formula & space group & system & functional & remark & result & experiment \\
\hline
ordered PtSe0.25S0.75 & Pm-3m & - & BEEF-vdW & - & calculated band gap Eg 0.00 eV & - \\
lonsdaleite Si & - & Au substitutional (Au_Si), 1 in 48 & DFT-LDA & doubtful & total spin moment ms of the cell 0.000 μ_B; largest on-site spin moment 0.000 μ_B & - \\
Mg2YCu2Ge2 & R-3m & (11-20) surface, 4.2 Å film & GGA-PBEsol & - & WF 3.91 eV & - \\
SrCu2Se2 & P-3m1 & - & r²SCAN & - & volume per atom 21.0 Å³ per atom & - \\
In3Ga2P3Sb2 (010) surface & Cm & 8.4 Å film & r²SCAN & - & γ_surf 0.54 J m-2 & - \\
VSn & - & thin (10-11)-oriented layer, about 8 Å thick, with Pb for the outermost Sn & r²SCAN & doubtful & N(E) within ~0.2 eV of EF 0.693 states/eV per atom; spin polarization near EF -3.13 %; largest on-site spin moment 2.326 μ_B & - \\
Ti4TaFe5 (110) surface & P4/mmm & 8.3 Å film & r²SCAN & doubtful & γ_surf 2.39 J m-2 & - \\
Cs2Ge3Te5 & C2/m & (010) surface, 6.5 Å film & GGA-PBEsol & - & γ_surf 0.24 J m-2 & - \\
hexagonal YH3O3 & - & - & HSE & - & volume per atom 8.6 Å³ per atom & volume = 8.59 Å³/atom (diffraction) \\
Cu2AlTeSe2 (110) surface & Cmc21 & 11.9 Å film & mBEEF & - & calculated band gap Eg 0.00 eV & - \\
LaTa2N4 & Cmcm & Y dopant on a La site (Y_La), 1 in 6 & MACE-MPA-0 (machine-learned potential) & - & substitutional energy -0.25 eV & - \\
AgSi2As3 & Cc & - & r²SCAN & - & bulk modulus K 72 GPa & - \\